Calculated properties

Formula	Symmetry	Case	Method	Volume per atom [Å³ per atom]	expt.
Co6NiGe	No. 187	-	SevenNet-l3i5 (machine-learned potential)	11	-
Nb4Ru2NiAl9	P4mm	-	BEEF-vdW	15	-
P4Te3	R-3m	-	r2SCAN+D3(BJ)	22	-
Mo3Ti4	No. 8	P = 10 GPa	PBEsol	15	-
B2 magnesium oxide	-	P = 12 GPa	WC	9	MgO (Fm-3m) at ambient pressure: volume 9.31 Å³/atom (296 K, diffraction)
α-MnMoO4-type chromium vanadate	No. 12	P = 3 GPa	r2SCAN	12	CrVO4 (C2/m) at ambient pressure: volume 11.66 Å³/atom (293 K, diffraction)
MoHf4	No. 69	-	PET-OMAD-S (machine-learned potential)	20	-
Ba2IrO4	I4/mmm	+1% biaxial strain in the (001) plane	LDA	15	-